First-principles data

Q: What does HSE06 hybrid DFT give for BaRu2O5F2 in C2?
A: The site magnetic moment (max.) is 1.39 μ_B and the saturation magnetization is 0.00 T.

Q: What does r2SCAN meta-GGA give for nickel ditelluride in Pa-3, No. 205?
A: The site magnetic moment (max.) is 0.84 μ_B, the saturation magnetization is 0.00 T, the abs((N_↑ − N_↓)/(N_↑ + N_↓)) at E_F is 0.0 % and the energy by which FM order is favored over the best competing order is -31 meV per magnetic atom.

Task: estimate the r2SCAN meta-GGA result for TiNbZn6 in Fm-3m, No. 225.
Answer: site magnetic moment (max.) 1.00 μ_B, saturation magnetization 0.15 T, abs((N_↑ − N_↓)/(N_↑ + N_↓)) at E_F 6 % and energy by which FM order is favored over the best competing order 30 meV per magnetic atom

Task: estimate the r²SCAN+rVV10 result for Cs2MgNiH6 in I4/mmm.
Answer: site magnetic moment (max.) 1.23 μ_B, saturation magnetization 0.00 T and energy by which FM order is favored over the best competing order -128 meV per magnetic atom

Q: What does r2SCAN meta-GGA give for NpNi4Si in Cmmm (remark: the magnetic order is undecided)?
A: The site magnetic moment (max.) is 3.27 μ_B, the saturation magnetization is 0.49 T, the abs((N_↑ − N_↓)/(N_↑ + N_↓)) at E_F is 23 % and the energy by which FM order is favored over the best competing order is 0.8 meV per magnetic atom.

Q: What does r²SCAN+rVV10 give for AgFeCrS3 in Cm, No. 8?
A: The site magnetic moment (max.) is 3.06 μ_B, the saturation magnetization is 0.32 T and the energy by which FM order is favored over the best competing order is -127 meV per magnetic atom.

Q: What does r²SCAN+D3 give for GdSeS in Cmce, No. 64?
A: The site magnetic moment (max.) is 6.96 μ_B, the saturation magnetization is 0.00 T and the energy by which FM order is favored over the best competing order is -1 meV per magnetic atom.

Task: estimate the r²SCAN+U result for Mn3(TeO3)4 in P-1, No. 2.
Answer: site magnetic moment (max.) 4.23 μ_B, saturation magnetization 0.00 T and energy by which FM order is favored over the best competing order -6 meV per magnetic atom

Q: What does DFT (PBE) give for Sc3Zr2TiSi4 in P-4n2, No. 118?
A: The site magnetic moment (max.) is 0.65 μ_B, the saturation magnetization is 0.00 T, the abs((N_↑ − N_↓)/(N_↑ + N_↓)) at E_F is 0.0 % and the energy by which FM order is favored over the best competing order is -7 meV per magnetic atom.

Q: What does r²SCAN+U give for CoOsF6 in P-1?
A: The site magnetic moment (max.) is 2.63 μ_B, the saturation magnetization is 0.00 T and the energy by which FM order is favored over the best competing order is -9 meV per magnetic atom.

Q: What does r2SCAN meta-GGA give for Fe2TiAl in Fm-3m?
A: The site magnetic moment (max.) is 1.88 μ_B, the saturation magnetization is 0.27 T, the abs((N_↑ − N_↓)/(N_↑ + N_↓)) at E_F is 67 % and the energy by which FM order is favored over the best competing order is 64 meV per magnetic atom.
Measurements on Fe2TiAl (phase not stated) find a saturation moment per atom of 0.0275 μB (4.2 K).

Q: What does r²SCAN+U give for Co3O2(BO3) in P2/m, No. 10?
A: The site magnetic moment (max.) is 2.58 μ_B, the saturation magnetization is 0.42 T and the energy by which FM order is favored over the best competing order is -14 meV per magnetic atom.
Experiment gives Co3O2(BO3) (Pbam) an ordered moment of 3.8 μB (for Co, the largest of four cobalt sites, at a low temperature, by neutron diffraction).

Task: estimate the r²SCAN+U result for Fe2Cr3O8 in P6_3mc, No. 186.
Answer: site magnetic moment (max.) 3.94 μ_B, saturation magnetization 0.00 T and energy by which FM order is favored over the best competing order -100 meV per magnetic atom

Q: What does r2SCAN meta-GGA give for GdCd3 in P6_3/mmc, No. 194?
A: The site magnetic moment (max.) is 7.26 μ_B, the saturation magnetization is 0.00 T, the abs((N_↑ − N_↓)/(N_↑ + N_↓)) at E_F is 0.0 % and the energy by which FM order is favored over the best competing order is -24 meV per magnetic atom.

Task: estimate the r²SCAN+rVV10 result for AgGaCl5 in P-1.
Answer: site magnetic moment (max.) 0.36 μ_B, saturation magnetization 0.00 T and energy by which FM order is favored over the best competing order -11 meV per magnetic atom

Q: What does DFT (PBE) give for RbFe2O3(OH) in Ama2?
A: The site magnetic moment (max.) is 3.14 μ_B, the saturation magnetization is 0.00 T and the energy by which FM order is favored over the best competing order is -664 meV per magnetic atom.

Q: What does r2SCAN meta-GGA give for EuZrSe3 in Pnma, No. 62 (remark: the magnetic order is undecided)?
A: The site magnetic moment (max.) is 6.81 μ_B, the saturation magnetization is 0.00 T, the abs((N_↑ − N_↓)/(N_↑ + N_↓)) at E_F is 0.0 % and the energy by which FM order is favored over the best competing order is -1 meV per magnetic atom.

Q: What does r2SCAN meta-GGA give for GdNb4C5 in R-3m, No. 166?
A: The site magnetic moment (max.) is 6.91 μ_B, the saturation magnetization is 0.67 T, the abs((N_↑ − N_↓)/(N_↑ + N_↓)) at E_F is 2 % and the energy by which FM order is favored over the best competing order is 6 meV per magnetic atom.

Task: estimate the r2SCAN meta-GGA result for Li2Mn2Fe7Ge9 in Cmmm, No. 65.
Answer: site magnetic moment (max.) 2.52 μ_B, saturation magnetization 0.30 T, abs((N_↑ − N_↓)/(N_↑ + N_↓)) at E_F 7 % and energy by which FM order is favored over the best competing order -33.4 meV per magnetic atom

Task: estimate the DFT (PBE) result for KMoF5 in P4/mmm, No. 123.
Answer: site magnetic moment (max.) 1.00 μ_B, saturation magnetization 0.00 T and energy by which FM order is favored over the best competing order -82 meV per magnetic atom

Q: What does r2SCAN meta-GGA give for Gd6Cu2Al in Immm, No. 71?
A: The site magnetic moment (max.) is 7.28 μ_B, the saturation magnetization is 0.00 T, the abs((N_↑ − N_↓)/(N_↑ + N_↓)) at E_F is 0.0 % and the energy by which FM order is favored over the best competing order is -9 meV per magnetic atom.

Task: estimate the r2SCAN meta-GGA result for LiMn2Ti3O8 in R-3m, No. 166 (remark: the magnetic order is undecided).
Answer: site magnetic moment (max.) 3.90 μ_B, saturation magnetization 0.69 T, abs((N_↑ − N_↓)/(N_↑ + N_↓)) at E_F 100 % and energy by which FM order is favored over the best competing order 0.0 meV per magnetic atom

Task: estimate the r²SCAN+U result for KTiF3 in R-3m, No. 166.
Answer: site magnetic moment (max.) 1.39 μ_B, saturation magnetization 0.00 T and energy by which FM order is favored over the best competing order -21 meV per magnetic atom

Task: estimate the r²SCAN+D4 result for GaWCl6 in Pm, No. 6.
Answer: site magnetic moment (max.) 1.03 μ_B and saturation magnetization 0.00 T